Simulation summary

ScIn2Al (space group P4/mmm) / vdW-DF2 (remark: doubtful) / mean Fermi speed 5.581 10⁵ m/s
Ga3B2NSb4 (space group R3m) / r2SCAN / ρ 5.849 g/cm^3 / average nearest-neighbor distance ⟨d_NN⟩ 2.243 Å / a-axis length 3.858 Å / cell length c 48.37 Å
CaPt3Al2 (space group P6/mmm) / PBEsol / ρ 10.80 g/cm^3 / average nearest-neighbor distance ⟨d_NN⟩ 2.645 Å / a-axis length 5.536 Å / cell length c 3.935 Å / mean distance between the calcium site and the 18 closest atoms 3.329 Å
CsInCl2 (space group R-3m) / LDA / m_e* 0.47 m_0
Sr2P2O7 (space group C2/m), +1.12% shear strain between [001] and [010] / r2SCAN+D4 / static k value 8.2; vs experiment: unstrained Sr2P2O7 (α, Pnma): static permittivity 7.1 (ceramic, at microwave frequency)
CH3Cl (space group Cmc2_1), at 3 GPa / HSE06+D3 / calculated band gap 7.37 eV
MgZr3 (space group Fmmm) / HSE06 / calculated band gap 0.00 eV
CaGeF6 (space group Fm-3m) / LDA / volume 15.9 Å³/atom
BiSbO4 (space group I4_1/a) / HISS / m_e* 0.67 m_0
MnCoNi10 (space group C2/m) / HSE06 / volume 11.3 Å³/atom
Eu2Fe4AsP3 (space group Amm2), keeping the Eu2Pd4AsP3 lattice / HSE06 / calculated band gap 0.00 eV
Ac2S2Te (space group P-3m1) / DD-RSH-CAM / calculated band gap 3.39 eV
orthorhombic AgAlO2, +1.5% uniaxial strain parallel to [001] / r2SCAN / calculated band gap 1.29 eV; vs experiment: unstrained AgAlO2 (Pna21): band gap 2.83 eV
BaInBi (space group P3m1) / PBEsol / Debye temperature Θ_D from the average sound velocity 143.1 K
TlCdPCl6 (space group P312) / GW (G0W0 from PBEsol) / calculated band gap 3.92 eV
Mg3BeSe2Te2 (space group R3m) / rSCAN / m_e* 0.22 m_0